Calculated properties

CoO in No. 131 was studied in SevenNet-0 (machine-learned potential) (remark: without LO-TO splitting), where its maximum zone-center phonon frequency (no LO-TO splitting) equals 254 cm-1. In experiments on CoO (Fm-3m), the highest zone-centre phonon is 335.2 cm⁻¹ (295 K, infrared reflectivity).

Within r²SCAN+D3(BJ)-ATM, MgLa2TiO6 in No. 12 (remark: without LO-TO splitting) is found to have a maximum zone-center phonon frequency (no LO-TO splitting) of 734 cm-1. As measured, MgLa2TiO6 (P21/c) has a highest zone-centre phonon of 722.2 cm⁻¹ (powder, Raman).